Calculated properties

## A15 niobium-tin, under 6 GPa
PBEsol results
V/N: 17.6 Å3/atom
measured: Nb3Sn (Pm-3n) at ambient pressure: volume 18.33 Å³/atom (diffraction)

## TaCrP8 (C2)
PET-OMat-S (machine-learned potential) results
frequency of the lowest Γ-point optical mode (negative values denote imaginary frequencies): 122.5 cm-1

## FeMgO2 (R-3m), +2% uniaxial deformation along [1-100]
PBE results
V/N: 9.9 Å3/atom

## NiCu (P-6m2)
PBEsol results
N(E_F): 0.772 states/eV per atom
mean Fermi velocity ⟨v_F⟩: 3.787 10⁵ m/s
relative energy E_rel vs. the CuPt-type polymorph: 14.16 meV/atom

## La2NCl3 (Ibam), -0.5% biaxial strain in the (001) plane
PBEsol results
V/N: 23.4 Å3/atom

## Ag8KY (C2/m), -4.5% equibiaxial strain in (001)
PBE results
cell parameter a: 13.11 Å
unit-cell parameter b: 4.320 Å
length of lattice vector c: 8.403 Å
density: 7.236 g cm⁻³
average nearest-neighbor distance ⟨d_NN⟩: 2.826 Å
distance from yttrium to the closest atom in its first coordination shell: 3.091 Å

## GaMg14Mo (Amm2)
PBEsol results
formation energy from the elements: 0.09 eV per atom

## Ag5Ba (P6/mmm), +0.8% equibiaxial strain in (0001)
PBEsol results
remark: doubtful
DOS within ~0.2 eV of E_F: 0.510 states/eV per atom

## ordered Ta0.25Nb0.75N (P-6m2)
PW91 results
DOS within ~0.2 eV of E_F: 0.092 states/eV per atom

## I3InPb (Cmcm)
PET-MAD-S 1.6 (machine-learned potential) results
V/N: 41.6 Å3/atom

## ordered GaAs0.75P0.25 (P-43m)
PBEsol results
calculated band-gap energy: 0.53 eV
measured: GaAs0.75P0.25 (alloy, F-43m): band gap 1.72 eV (film, photoluminescence)

## CMoNTi (P3m1), -0.5% uniaxial deformation along [1-100]
r2SCAN results
DOS within ~0.2 eV of E_F: 0.342 states/eV per atom

## O5SiW (I4mm)
HSE03 results
calculated band-gap energy: 2.78 eV

## As4Fe3Na4Zn (Pmm2), +0.5% uniaxial deformation along [100]
PBE results
longest Fe–X distance (X = first-shell neighbor): 2.894 Å
average lateral strain: -0.164 %

## CoS2 (cobalt disulfide) (Pa-3)
r2SCAN results
DOS within ~0.4 eV of E_F: 0.321 states/eV per atom
spin polarization P close to the Fermi level: 99.97 %
maximum local spin moment: 1.049 Bohr magnetons
measured: ordered moment 0.85 μB (for Co, neutron diffraction)

## wurtzite GaN (P63mc)
LDA results
static ε_r: 10.0
measured: static permittivity 9 (300 K)